MoNbSe4 [P-6m2] / PBE+D3(BJ) / density 6.849 g/cm³ / mean distance to the nearest neighbour 2.561 Å / lattice constant a 3.349 Å / lattice constant c 12.59 Å / mean distance from the Nb site to its 6 nearest neighbours 2.580 Å
Ir2Ni6GeSi3 [Pm] / SevenNet-l3i5 (machine-learned potential) / lowest optical phonon at the zone centre (negative if imaginary) 69.27 cm⁻¹
tantalum pentoxide (Ta2O5) [Pmmn], +1% (100) biaxial strain / DFT-PBEsol / mean electron mass 0.45 electron masses
Zr4Co7Ge6 [Im-3m] / DFT-PBE / lattice constant a 7.881 Å / density 8.230 g/cm³ / mean distance to the nearest neighbour 2.521 Å
TiIrRu2Si4 [Pm] / PW91 / density of states within about 0.2 eV of the Fermi level 0.440 states/eV per atom
SnLa2TiO6 [R-3] / DFT-PBE (remark: without LO-TO splitting) / top optical phonon 603 cm⁻¹
orthorhombic potassium niobate / GW (G0W0@PBE) / calculated smallest direct gap 4.499 eV
Sr3CaSe4 [Cmmm] / DFT-PBEsol (remark: doubtful) / mean electron mass 0.39 electron masses
In2NSb [P3m1] / WC (remark: doubtful) / density of states within about 0.2 eV of the Fermi level 0.282 states/eV per atom / mean Fermi velocity 7.672 10⁵ m/s
SnSi [Pmma] / DFT (LDA) / bulk modulus 65 GPa
W4Mo3 [C2/m] / PET-OMat-S (machine-learned potential) / volume 16.0 Å³ per atom
gold (Au) [Fm-3m], +0.8% uniaxial deformation along [001] / PET-OMat-S (machine-learned potential) / volume 17.9 Å³ per atom [expt.: unstrained Au (Fm-3m): volume = 16.88 Å³/atom (293 K, diffraction)]
Ga5InP6 [P3m1] / WC / calculated band gap 1.08 eV
LiBiSn2O6 [R3], pressure: 2 GPa / DFT-PBEsol / lattice constant a 5.549 Å / lattice constant c 13.94 Å / density 7.365 g/cm³ / mean distance to the nearest neighbour 2.088 Å / shortest distance from O to its first shell of neighbours 2.029 Å / longest distance from O to its first shell of neighbours 2.392 Å
L10 NiCu, +0.5% uniaxial deformation along [110] / MEAM (force field) / energy relative to the unstrained cell 0.097 meV/atom / uniaxial stress, positive in tension 0.548 GPa
GaAl3P4 [Cm] / DFT (LDA) / calculated band gap 1.47 eV